Computed values

[SevenNet-0 (machine-learned potential)] Na2TaNbO6 in R3: bulk modulus = 111 GPa
[GGA-PBE] RuNiSnSi in Pmn21, (100) surface, 5.5 Å film: density of states within about 0.2 eV of the Fermi level = 0.598 states/eV per atom
[r2SCAN+rVV10] Bi2Br3I3 in Cm, no. 8, nanosheet, 1 layer: calculated band gap = 3.02 eV
[r2SCAN+rVV10] Ta2W2Mo in Cm, no. 8, (010)-oriented surface, 9.0 Å film (remark: doubtful: it includes the strain energy of another functional's geometry): surface energy = 3.40 J/m2
[HSE06@PBE] 4H-tin disulfide, nanosheet, 2 layers: calculated band gap = 2.22 eV; vs measured: bulk SnS2 (4-layer polytype, P63mc): band gap = 2.22 eV (optical absorption)
[MACE-MPA-0 (machine-learned potential)] Mg2CdZnO4 in P4mm, no. 99 (remark: without LO-TO splitting): highest zone-center phonon frequency = 531 cm-1
[r2SCAN+rVV10] W2Se3Te in P3m1, neutral Se vacancy (site 1 of 3), 24-atom cell: calculated widest gap near the Fermi level = 0.413 eV, calculated gap between filled and empty levels = 0.413 eV
[r2SCAN meta-GGA] W2TiVO8 in Immm, neutral V-on-W antisite, 36-atom cell, from the pure elements (remark: not the ground state; doubtful: it includes the strain energy of another functional's geometry): formation energy = -1.58 eV
[MACE-MPA-0 (machine-learned potential)] clausthalite (lead selenide), (001)-oriented surface, 15.5 Å film: surface energy = 0.18 J/m2
[HSE06 hybrid DFT] Cu2O in P42/nnm, under +0.8% of biaxial strain in the (001) plane: calculated widest gap near the Fermi level = 2.025 eV, calculated gap between filled and empty levels = 2.025 eV; vs measured: unstrained Cu2O (phase not stated): band gap = 2.1 eV (298 K, from conductivity slope or optical absorption edge, not stated which)
[GGA-PBEsol] fluorite-type strontium chloride: lattice constant a = 6.902 Å, density = 3.202 g/cm³, mean distance to the nearest neighbour = 2.989 Å, shortest distance between two atoms = 2.989 Å; vs measured: a = 7 Å (cubic), density = 3.052 g/cm³ (fluorite, 300 K, X-ray density)
[r2SCAN meta-GGA] rock salt hafnium carbide in Fm-3m, no. 225, (110)-oriented surface, 8.2 Å film: surface energy = 3.87 J/m2; vs measured: HfC (phase not stated): mean surface energy = 2.13 J/m² (1723 K, multiphase equilibrium)